First-principles data

- cadmium dichloride (CdCl<sub>2</sub>) [R-3m], [1-100]–[0001] shear strain: +3%: rev-vdW-DF2 (remark: without LO-TO splitting) ω<sub>max</sub>(Γ) 224 cm^-1
- titanium(IV) selenide (TiSe<sub>2</sub>) [P-3m1], lattice parameters set to SnSe<sub>2</sub> values: DFT-LDA (remark: without LO-TO splitting) ω<sub>max</sub>(Γ) 218 cm^-1
- ordered Nb<sub>0.75</sub>Ta<sub>0.25</sub>N [Pm-3m]: MACE-MPA-0 (machine-learned potential) (remark: without LO-TO splitting) ω<sub>max</sub>(Γ) 412 cm^-1
- Li<sub>2</sub>ZnOSe [P4/mmm], +2.4% uniaxial strain parallel to [100]: DFT (PBE) (remark: without LO-TO splitting) ω<sub>max</sub>(Γ) 500 cm^-1
- titanium disulphide (TiS<sub>2</sub>) [Fd-3m], lattice parameters set to SnS<sub>2</sub> values: DFT (PBEsol) (remark: without LO-TO splitting) ω<sub>max</sub>(Γ) 325 cm^-1
- Ga<sub>3</sub>Li [Pm-3m], -2.4% (111) biaxial strain: DFT-LDA (remark: without LO-TO splitting) ω<sub>max</sub>(Γ) 356 cm^-1
- Si<sub>3</sub>Sb<sub>4</sub> [P6<sub>3</sub>/m]: PET-OMat-S (machine-learned potential) (remark: without LO-TO splitting) ω<sub>max</sub>(Γ) 321 cm^-1
- HfO2 [Pca21], -1.6% uniaxial strain along [010]: DFT (PBEsol) (remark: without LO-TO splitting) ω<sub>max</sub>(Γ) 749 cm^-1 [measured: unstrained HfO2 (P21/c): highest zone-centre phonon = 773 cm⁻¹ (Raman scattering)]
- zirconium disulphide (ZrS<sub>2</sub>) [P4<sub>2</sub>/nmc]: DFT (PBEsol) (remark: without LO-TO splitting) ω<sub>max</sub>(Γ) 369 cm^-1 [measured: ZrS2 (P-3m1): highest zone-centre phonon = 335 cm⁻¹ (Raman at room temperature)]
- ZrWSSe3 [P3m1]: GFN1-xTB (tight binding) (remark: without LO-TO splitting) ω<sub>max</sub>(Γ) 372 cm^-1
- sodium lanthanum titanate (NaLaTi<sub>2</sub>O<sub>6</sub>) [I-42m]: SevenNet-0 (machine-learned potential) (remark: without LO-TO splitting) ω<sub>max</sub>(Γ) 779 cm^-1
- ordered Sn<sub>0.25</sub>Si<sub>0.75</sub> [R3m]: r2SCAN meta-GGA (remark: without LO-TO splitting) ω<sub>max</sub>(Γ) 474 cm^-1